Computed values

(010)-oriented Co1 Fe2 Pt1 surface (space group Immm), 6.4 Å film / r2SCAN / DOS within ~0.2 eV of E_F 0.719 states/eV per atom / spin polarization P close to the Fermi level -61.85 % / highest spin magnetic moment among all atomic sites 3.192 μ_B
In4 S2 Se1 Te1 (space group Cm), freestanding sheet, 2 layers / HSE06@PBE (remark: doubtful) / ionisation energy 5.81 eV
Al5 As5 Ga1 P1 (space group Pmm2) / PBE / bulk modulus 69 GPa
Al2SeS (space group R3m), sheet, 2 layers / PBE+D3(BJ) / cleavage energy 0.29 J m-2
wurtzite InN (space group P63mc), neutral N interstitial, 36-atom cell / PBE / largest displacement of a host atom 0.663 Å
ordered W0.5Mo0.5S2 (space group Pmmn), freestanding sheet, 1 layer / PBE+D3(BJ) (remark: doubtful) / m_e* 0.44 m_e
Na2 Nb1 O6 Ta1 (space group R3) / HSE06@PBE / calculated energy band gap 4.50 eV
chalcopyrite AgGaS2 (space group I-42d), (110) surface, 6.0 Å film / PBE+D3(BJ) / calculated energy band gap 1.90 eV; vs measured: bulk AgGaS2 (I-42d): band gap = 2.7 eV (77 K, photoluminescence excitation)
Nb2WMoS8 (space group Pmm2), neutral Mo-on-S antisite (site 4 of 4), 24-atom cell, from the pure elements / rev-vdW-DF2 / formation enthalpy 3.83 eV
Sn4S2Te5Se (space group Pm) / PBE+D3(BJ) / average volume per atom 27.4 Å³/atom
Zr2CS MAX phase (space group P63/mmc), N substituting for S, 1 in 8 / PBEsol / DOS within ~0.4 eV of E_F 0.214 states/eV per atom
La1 O3 Y1 (space group P2/m), neutral Y interstitial (Y_i), 30-atom cell, from the pure elements / PBEsol / formation enthalpy 4.99 eV
β-ZrNCl, freestanding sheet, 1 layer / r2SCAN / orientationally averaged effective hole mass (harmonic average) 2.172 m_e
ordered TiTe1.5S0.5, freestanding sheet / r2SCAN (remark: doubtful) / work function Φ 4.97 eV
Al1 Cu1 (space group P4/mmm) / r2SCAN / DOS within ~0.2 eV of E_F 0.324 states/eV per atom
C4 Ge2 Si5 Sn1 (space group Pm) / PBEsol (remark: doubtful: it includes the strain energy of another functional's geometry) / enthalpy of mixing ΔH_mix from the Pm end members SnSi5Ge6 and SnSi5C6 363.7 meV atom⁻¹